Q: What does r2SCAN give for the (101) surface of HfTaC in Pnma?
A: The surface energy γ is 2.55 J m⁻².

Q: What does HSEsol give for sulvanite Cu3NbTe4 in P-43m?
A: The net magnetization is 0.00 μ_B/atom.

Q: What does the study of doping limits (r²SCAN+rVV10, against HSE06's band edges) give for Tl2HgSnTe4 in I-42m?
A: The n-type doping limit below the CBM is -0.166 eV.

Q: What does r2SCAN give for LaRh3PtB in P6/mmm?
A: The formation energy per atom is -0.72 eV atom⁻¹.

Task: estimate the r2SCAN result for a native C interstitial in Y$_4$C$_7$ in P2$_1$/c.
Answer: relaxation volume Ω$_{rel}$ of an interstitial carbon atom 8.4 Å3 and change in total cell magnetisation on addition of one carbon atom 0.00 μB

Task: estimate the a learned potential (on structures that it relaxed and DFT didn't) result for monteponite (cadmium(II) oxide) (ion: Cu, by: interstitial, directions: 1).
Answer: MLFF-predicted migration energy E$_m$ of Cu_i along the easiest route 0.15 eV

Q: What does r²SCAN+rVV10 give for a (210)-oriented Zn$_4$Te$_3$Se surface in P-43m?
A: The surface energy γ is 0.70 J m⁻².

When Sr3(AsO4)2 (R-3m) is measured, the formation enthalpy is -800.7 kcal/mol (single crystal, 298 K).
Q: What does HSE06 give for Sr3(AsO4)2 in R-3m?
A: The formation energy per atom is -2.37 eV atom⁻¹.

Q: What does r²SCAN+rVV10 give for RuMo2Se4 in P-1?
A: The density ρ is 6.81 g/cm^3, the energy relative to competing phases is -14 meV/atom and the E$_{coh}$ per atom is 4.87 eV atom⁻¹.

When Mg2SiO4 (Fd-3m) is measured, the shear modulus is 119 GPa (ringwoodite). When Mg2SiO4 (Pnma) is measured, the Young's modulus is 198 GPa (296 K, from the bulk modulus and Poisson's ratio measured by Chung).
Task: estimate the r2SCAN result for Mg2SiO4 in Fd-3m.
Answer: elastic shear modulus 129 GPa and elastic modulus 316 GPa

Q: What does r²SCAN+rVV10, against HSE06's band edges give for N at an interstitial site in AgCuInGaTe$_4$ in I-4?
A: The acceptor ionisation energy (E$_A$ − E$_V$) is 0.75 eV and the depth ΔE of the deepest defect level from the closer of E$_c$ and E$_v$ is 0.35 eV.

Task: estimate the DD-RSH-CAM with spin-orbit coupling result for BiAsSe3 in Pnma.
Answer: calculated lowest direct band-to-band transition energy minus band gap in DD-RSH-CAM 0.15 eV